[rev-vdW-DF2] rutile VO2 [P42/mnm], (001) surface, 5.7 Å film: work function = 5.1 eV; vs measured: VO2 (P21/c): work function = 4.81 eV
[GGA-PBE] PdNiGeSi [Pmn2_1, No. 31]: volume = 14 Å³/atom
[r²SCAN+D3(BJ)-ATM] CuZnO2 [Pmma, No. 51], (1 1 0) surface plane, slab thickness = 7.9 Å (remark: doubtful: it includes the strain energy of another functional's geometry): surface energy = 1.0 J/m2
[r²SCAN] ordered Mg0.5Cd0.5 [Pmma, No. 51], (1 1 0) surface plane, slab thickness = 8.2 Å: work function = 3.9 eV
[HSE] La2TaSbO8 [Cm, No. 8] (remark: doubtful: it includes the strain energy of another functional's geometry): energy of mixing from LaTaO4 and LaSbO4 in the Cmc21 structure = -1.326 meV/atom
[PET-OMat-S+D3(BJ) (machine-learned potential)] ordered InAs0.25Sb0.75 [Amm2, No. 38]: volume = 33 Å³/atom
[revTPSS] ordered InTe0.5Se0.5 [C2/m, No. 12], two-dimensional (2D) nanosheet, 2L: theoretical smallest direct gap = 1.163 eV
[GGA-PBEsol] MnP-type PdSi [Pnma], (010) surface, 5.2 Å film (remark: doubtful: it includes the strain energy of another functional's geometry): surface energy = 1.6 J/m2
[GGA-PBEsol] VCrSe2 [P-3m1, No. 164] (remark: not the ground state): formation energy = -0.4 eV/atom
[GGA-PBEsol] Pt2Ga3, (0001)-cut slab, ~10 Å thick, outermost Ga replaced by Al: work function = 4.2 eV
[optB88-vdW] PbSnTe3 [R3m, No. 160] (remark: doubtful: it includes the strain energy of another functional's geometry): formation energy = -0.2 eV/atom
[DFT-LDA] TiPtSiGe [Pmn2_1, No. 31], (1 0 0) surface plane, slab thickness = 7.3 Å: work function = 4.6 eV
[r²SCAN+rVV10] Ta2MoSi6 [C222, No. 21], (0 0 1) surface plane, slab thickness = 19.6 Å (remark: doubtful: it includes the strain energy of another functional's geometry): surface energy = 2.6 J/m2
[GGA-PBEsol] calcite-type NaNO3: formation energy = -1.1 eV/atom; vs measured: formation enthalpy = -466.68 kJ/mol (298 K)
[HSE06@PBE] o-HfO2 [Pca2_1, No. 29], (0 1 0) surface plane, slab thickness = 10.1 Å: ionization energy = 8.3 eV
[HSE06@PBE] ordered InSe0.5S0.5 [P6_3mc, No. 186], two-dimensional (2D) nanosheet, 3L (remark: doubtful): electron affinity = 4.3 eV
[MACE-MPA-0 (machine-learned potential)] B3N2P [Cm], (010) surface, 6.7 Å film (remark: doubtful): surface energy = 1.7 J/m2
[DFT-LDA] cubic BaSnO3 [Pm-3m]: volume = 14 Å³/atom; vs measured: volume = 13.87 Å³/atom (diffraction)
[DFT-LDA] CoNiSi [Pnma, No. 62]: density of states within about 0.4 eV of the Fermi level = 0.724 states/eV per atom
[GGA-PBE] In2PBi [R3m, No. 160], (11-20) surface plane, slab thickness = 6.6 Å: surface energy = 0.3 J/m2
[HSE06@PBE] Sn2GeSeTe2 [P3m1], (11-20) surface, 4.3 Å film: ionization energy = 5.0 eV
[GGA-PBEsol] Zn3S2Se [Imm2, No. 44]: theoretical band gap = 1.7 eV
[GGA-PBEsol] Y2TeSe [R-3m], neutral Te vacancy, 28-atom cell: density of states within about 0.4 eV of the Fermi level = 0.484 states/eV per atom
[MACE-MPA-0 (machine-learned potential)] TiTaNbC3 [Imm2, No. 44]: bulk modulus = 322 GPa